DFT results

Calculations on GaAl2N3 in P3m1 (-1% uniaxial strain along [0001]) with PBEsol+D3 yield a calculated smallest direct gap of 3.189 eV. Measurements on GaAl2N3 (alloy, P63mc) find a band gap of 4.87 eV (film, optical transmittance and reflectance).
Calculations on CCl4 in I-42m with SCAN+rVV10 yield a calculated smallest direct gap of 4.586 eV.